Computed values

BaTl2Cr2O8 (space group R-3m) / r2SCANh / calculated widest gap near the Fermi level: 3.329 eV / calculated gap between filled and empty levels: 3.329 eV
rhombohedral Rb2ScInCl6 (rubidium scandium indium chloride) (space group R-3) / r2SCAN0 / calculated widest gap near the Fermi level: 4.986 eV / calculated gap between filled and empty levels: 4.986 eV
triclinic silicon dioxide (space group P1), iron-for-silicon substitution (FeSi) (site 4 of 4), substitution level 1/8 / r²SCAN / calculated widest gap near the Fermi level: 2.467 eV / calculated gap between filled and empty levels: 1.024 eV [expt.: undoped SiO2 (amorphous, fused silica): band gap = 8.9 eV]
monoclinic K4HClBr2 (space group P2/m), neutral interstitial copper (Cu_i), 32-atom supercell / PBE0 / calculated widest gap near the Fermi level: 2.639 eV / calculated gap between filled and empty levels: 2.639 eV / net spin moment of the cell: 1 μB / largest spin moment on one atom: 0.221 μB
Ba2CuGe2O7 (space group P-421m) / GGA-PBEsol / calculated widest gap near the Fermi level: 1.436 eV / calculated gap between filled and empty levels: 0.267 eV
GeSi7 (space group Pmn21), Sn substituting for Ge, 1 in 4 / GFN1-xTB (tight binding) / calculated widest gap near the Fermi level: 0.392 eV / calculated gap between filled and empty levels: 0.392 eV
hexagonal FrZnAs (francium zinc arsenide) (space group P-6m2), silver-for-zinc substitution (AgZn), substitution level 1/12 / HSE / calculated widest gap near the Fermi level: 0.490 eV / calculated gap between filled and empty levels: 0.000 eV
CsLaCdTe3 (space group Cmcm) / B1WC / calculated widest gap near the Fermi level: 2.572 eV / calculated gap between filled and empty levels: 2.572 eV
LiBC4N4 (space group P-43m, No. 215), Zn-for-B substitution, 1 in 4 / GGA-PBEsol / calculated widest gap near the Fermi level: 5.865 eV / calculated gap between filled and empty levels: 0.000 eV
monoclinic SnGe (tin germanide) (space group P2_1) / HSE / calculated widest gap near the Fermi level: 0.233 eV / calculated gap between filled and empty levels: 0.233 eV
wurtzite-derived Mg2PN3 / MGGAC / calculated widest gap near the Fermi level: 4.750 eV / calculated gap between filled and empty levels: 4.750 eV [expt.: band gap = 5.0 eV (powder, diffuse reflectance)]
monoclinic BiTe2 (bismuth telluride) (space group C2/m), sulfur-for-tellurium substitution (STe) (site 3 of 4), substitution level 1/24 / r2SCAN+D3(BJ) (remark: doubtful: the k-points may have missed a band edge, or a crossing of bands) / calculated widest gap near the Fermi level: 0.721 eV / calculated gap between filled and empty levels: 0.721 eV
monoclinic CsNbP2O8 (space group C2/m), neutral interstitial hydrogen (H_i), 36-atom supercell / DD-PBE0 (remark: doubtful: a hybrid seldom loses a moment, so this one has probably kept a false state from its start) / calculated widest gap near the Fermi level: 4.708 eV / calculated gap between filled and empty levels: 0.000 eV / net spin moment of the cell: 0.000 μB / largest spin moment on one atom: 0.256 μB
Ga6AlP7 (space group Imm2), Se substituting for P (site 4 of 4), 1 in 14 / r²SCAN / calculated widest gap near the Fermi level: 1.635 eV / calculated gap between filled and empty levels: 0.000 eV
Ca2Al2Se5 (space group P-3m1), Zn substituting for Al, 1 in 8 / DD-r2SCANH / calculated widest gap near the Fermi level: 2.085 eV / calculated gap between filled and empty levels: 0.000 eV
triclinic In5Ga3Se4S4 (space group P1) / r2SCAN+D3(BJ) / calculated widest gap near the Fermi level: 1.187 eV / calculated gap between filled and empty levels: 1.187 eV